Computed values

Q: What does MACE-MPA-0 (machine-learned potential) give for YScIn2N4 (P2/m)?
A: The Hill-averaged shear modulus GH is 79.99 GPa, the Young's modulus (Voigt–Reuss–Hill average) is 202.0 GPa, the Poisson's ratio (Hill) is 0.263, the longitudinal sound speed in the polycrystalline material is 6.110 km/s, the aggregate shear-wave velocity VS is 3.466 km/s and the θD^el is 487.0 K.

Q: What does PBE give for TiRuO4 (P-421m) (+1% uniaxial strain along [001], other dimensions held) (remark: without LO-TO splitting)?
A: The highest-frequency Γ mode without LO–TO splitting is 694 cm^-1.

Task: estimate the PBE result for monoclinic WO3 (P21/c, No. 14) (-0.8% uniaxial deformation along [100]).
Answer: lattice parameter a 7.671 Å, cell length b 7.608 Å, c 7.851 Å, ρ 6.722 g/cm^3, ⟨dNN⟩ 1.811 Å and shortest center-to-vertex distance in the O coordination polyhedron 1.786 Å
Experiment gives WO3 (monoclinic, P21/c) a = 7.297, b = 7.528, c = 7.68 Å (powder, P21/n setting, XRD Rietveld refinement, on the paper's own axes). Experiment gives unstrained WO3 (P21/c) a density of 7.16 g/cm³.

Q: What does optB88-vdW give for 2H delafossite AlAuO2?
A: The lowest zone-center optical phonon frequency (negative if imaginary) is 54.38 cm^-1.

Task: estimate the PBE result for NiP2 (Pnnm, No. 58).
Answer: E_form -0.39 eV per atom
When NiP2 (C2/c) is measured, the formation enthalpy is -40 kcal/mol, or -0.578 eV/atom (298 K).

Q: What does PBEsol give for NbSc2BaO6 (R32, No. 155)?
A: The total DOS at the Fermi energy is 0.633 states/eV per atom.

Q: What does SevenNet-l3i5 (machine-learned potential) give for Sr4SbNbO8 (C2/m, No. 12)?
A: The E_form is -2.46 eV per atom.

Task: estimate the r2SCAN result for PbMgS2 (P3m1) (remark: doubtful).
Answer: harmonic mean of the directional hole effective masses 0.661 m0

Q: What does r2SCAN+rVV10 give for ZrGe3O8 (Cmmm, No. 65)?
A: The θD^el is 704.7 K.

Task: estimate the LDA result for Cd7S5Se2 (I-4m2, No. 119) (under +1.12% shear between [001] and [110]).
Answer: me* 0.07 m0

Q: What does r2SCAN give for SnRh2 (Pnma, No. 62) (+1% uniaxial deformation along [010])?
A: The volume per atom is 15.8 Å³ per atom.
As measured, unstrained SnRh2 (Pnma) has a volume of 15.94 Å³/atom (diffraction).

Q: What does r2SCAN give for SnAuZnLi (F-43m, No. 216) (under an applied pressure of 1.5 GPa)?
A: The lattice parameter a is 6.495 Å, the ρ is 9.405 g/cm^3, the ⟨dNN⟩ is 2.812 Å, the shortest center-to-vertex distance in the Sn coordination polyhedron is 2.812 Å, the longest center-to-vertex distance in the Sn coordination polyhedron is 2.812 Å and the volume change is -1.832 %.

Task: estimate the PBEsol result for Nb2Ta3C5 (C2/m, No. 12) (under biaxial strain of +1% in the (001) plane).
Answer: longest center-to-vertex distance in the Ta coordination polyhedron 2.239 Å and εzz (z normal to the (001) plane) -0.526 %

Q: What does LDA give for InLiO2 (P4/mmm, No. 123) (under an applied pressure of 20 GPa)?
A: The density of electronic states g(E) within roughly 0.2 eV on either side of the Fermi level is 0.051 states/eV per atom.

Task: estimate the PBE0 result for BaLaPI2 (P-6m2, No. 187) (under an applied pressure of 6 GPa).
Answer: calculated lowest direct bandgap 1.641 eV

Task: estimate the r2SCAN result for CoCuAl (F-43m).
Answer: lattice parameter a 5.541 Å, ρ 5.836 g/cm^3 and ⟨dNN⟩ 2.399 Å

Q: What does LDA give for TaMoS4 (P-6m2) (-3.6% biaxial strain in the (0001) plane)?
A: The calculated energy gap is 0.00 eV.

Q: What does HSE06 give for a sheet of AsI3?
A: The calculated lowest direct bandgap is 2.944 eV.

Q: What does r2SCAN give for D019 Al3Y (under biaxial strain of -2.4% in the (0001) plane)?
A: The density of electronic states g(E) within roughly 0.2 eV on either side of the Fermi level is 0.360 states/eV per atom and the mean in-plane stress σ∥ (positive = tensile) is -4.181 GPa.

Q: What does PBEsol give for MgScCH (P4/mmm)?
A: The elastic modulus C33 is 305.3 GPa and the elastic modulus C44 is 86.93 GPa.

Task: estimate the PBEsol result for CdMg5O6 (Cm).
Answer: volume per atom 12.5 Å³ per atom

Q: What does PET-MAD-S 1.6+D3(BJ) (machine-learned potential) give for InLiF4 (R-3m, No. 166)?
A: The Hill-averaged shear modulus GH is 24.76 GPa, the Young's modulus (Voigt–Reuss–Hill average) is 66.76 GPa, the elastic modulus C11 is 143.3 GPa, the elastic modulus C12 is 70.36 GPa, the elastic modulus C13 is 47.64 GPa and the elastic modulus C33 is 80.77 GPa.

Q: What does PBEsol give for cubic InAs (F-43m, No. 216) (under biaxial strain of +1.2% in the (111) plane)?
A: The lowest zone-center optical phonon frequency (negative if imaginary) is 203.5 cm^-1.

Task: estimate the PBEsol result for NiMnCoFe (Pmmm, No. 47).
Answer: longest center-to-vertex distance in the Co coordination polyhedron 2.450 Å